First-principles data

- ordered Na0.5Li0.5NbO3 (space group R3): DD-r²SCANH with spin-orbit coupling theoretical band gap Eg 5.41 eV
- TlIBrF (space group P21/m): HSE06 hybrid DFT theoretical band gap Eg 2.87 eV
- NaGeBrF2 (space group P21/m): r2SCAN meta-GGA theoretical band gap Eg 4.27 eV
- GaY3C (space group Pm-3m): r²SCAN+rVV10 theoretical band gap Eg 0.00 eV
- ZnCaNI (space group Cmcm): r2SCAN meta-GGA theoretical band gap Eg 2.76 eV
- PN2H (space group R3): HSE06 hybrid DFT theoretical band gap Eg 6.90 eV
- KSCl5 (space group C2): r2SCAN meta-GGA theoretical band gap Eg 1.22 eV
- Tb2TcAl (space group Fm-3m): r²SCAN+rVV10 (remark: 4f levels left out) theoretical band gap Eg 0.00 eV
- MgLi2GeO4 (space group P4122): r2SCAN meta-GGA theoretical band gap Eg 4.67 eV [measured: MgLi2GeO4 (orthorhombic Pmn2_1, Pmn21): band gap 5.47 eV (powder, 300 K, diffuse reflectance spectroscopy)]
- perovskite ZnKF3 (space group Pm-3m): HSE06 hybrid DFT theoretical band gap Eg 6.41 eV
- TcMgB4 (space group Pbam): r2SCAN meta-GGA theoretical band gap Eg 0.00 eV
- Sr2CdCl4F2 (space group P-4m2): HSE06 hybrid DFT theoretical band gap Eg 4.75 eV